Calculated properties

The (11-20) surface of GaBSb2 [R3m] (4.1 Å film) was studied in PBE, where its calculated bandgap energy equals 0.9 eV.
A sheet of Pb3SnO4 [Pmm2] (2 layers) was studied in rev-vdW-DF2, where its calculated bandgap energy equals 1.5 eV.
CsAgCl2 [P4/nmm] was studied in PBE, where its calculated bandgap energy equals 2.2 eV. Measurements on CsAgCl2 (Cmcm) find an optical gap of 4.17 eV (powder, UV-vis spectrum).
Within PBE0@PBE, ilmenite-type LiAsO3 is found to have a calculated bandgap energy of 6.5 eV.
Within r2SCAN, the (0001) surface of hcp Co [P63/mmc] (10.1 Å film) is found to have a calculated bandgap energy of 0.0 eV. As measured, bulk Co (P63/mmc) has a band gap of 0 eV (a metal, no gap).
Within WC, the B2 AlPt(1 1 0) surface [Pm-3m, cubic] (10.9 Å slab) is found to have a calculated bandgap energy of 0.0 eV. Measurements on bulk AlPt (P213) find a band gap of 0 eV (a metal, no gap).
Within PBEsol, Pb5Sb [R32, rhombohedral] is found to have a calculated bandgap energy of 0.0 eV.
Within HSE06, Ti4LaSr2NaO12 [P-42m, tetragonal] is found to have a calculated bandgap energy of 3.3 eV.
ordered ZnSe0.5S0.5 [P2, monoclinic] was studied in PBEsol, where its calculated bandgap energy equals 1.1 eV.
Within PBEsol, LaScTaNbO8 [C2] is found to have a calculated bandgap energy of 3.4 eV.
AlInCu2O4 [P-3m1, trigonal] was studied in PBE+D3, where its calculated bandgap energy equals 0.6 eV.
the TeSe(1 1 0) surface [P4/mmm, tetragonal] (11.5 Å slab) was studied in optB88-vdW, where its calculated bandgap energy equals 0.0 eV. As measured, bulk Se0.5Te0.5 (alloy, P3121) has an optical gap of 0.75 eV (approximate, nominal composition, optical absorption).